Q: What does rVV10 give for RuPtAgGa (F4̄3m)?
A: The lowest optical phonon frequency at Γ (imaginary shown as negative) is 118.2 cm^-1.

Task: estimate the DFT-PBEsol result for half-Heusler lithium zinc nitride ((111)-plane biaxial strain: +3%).
Answer: length of lattice vector a 4.929 angstrom, density ρ 4.796 g cm⁻³, average nearest-neighbor distance ⟨dNN⟩ 2.066 angstrom, d_min(Zn–first shell) 2.073 angstrom, longest Zn bond length in the first coordination shell 2.154 angstrom and out-of-plane strain normal to (111) -1.791 %
Measurements on unstrained LiZnN (antifluorite type, F-43m) find a = 4.88 Å and a density of 4.61 g/cm³.

Q: What does PET-OMAD-S (machine-learned potential) give for NaAlSi (P4/nmm) (pressurized to 4 GPa)?
A: The shear modulus (VRH average) is 27.67 GPa, the Hill Young's modulus EH is 71.40 GPa, the C11 is 103.2 GPa, the C12 is 47.59 GPa, the C13 is 29.64 GPa and the C33 is 93.46 GPa.

Q: What does DFT-PBE give for hcp Hf (P63/mmc) (remark: without LO-TO splitting)?
A: The maximum zone-center phonon frequency (no LO-TO splitting) is 97 cm^-1.

Task: estimate the DFT-r2SCAN result for magnesia (MgO) (Fm3̄m).
Answer: mean atomic volume 9.2 Å³/atom
As measured, it has a volume of 9.34 Å³/atom (296 K, diffraction).

Q: What does DFT-PBE give for AgRh (P4/mmm) (remark: doubtful: it includes the strain energy of another functional's geometry)?
A: The ΔH_mix from the Fm3̄m end members Rh and Ag is 340.2 meV/atom.

Task: estimate the DFT (LDA) result for NbPt₂ (Immm) (keeping the VPt₂ lattice).
Answer: computed band gap 0.00 eV

Task: estimate the DFT-r2SCAN result for fluorite-type niobium dihydride (Fm3̄m) (+1.2% [001] uniaxial strain).
Answer: lowest optical phonon frequency at Γ (imaginary shown as negative) 1048 cm^-1, phonon-induced electrical resistivity parallel to the basal plane at room temperature 13.99 μΩ-cm, phonon contribution to the c-axis resistivity at room temperature 12.82 μΩ-cm, electron-phonon coupling strength λ 0.463 and electron MFP at room temperature 6.514 nm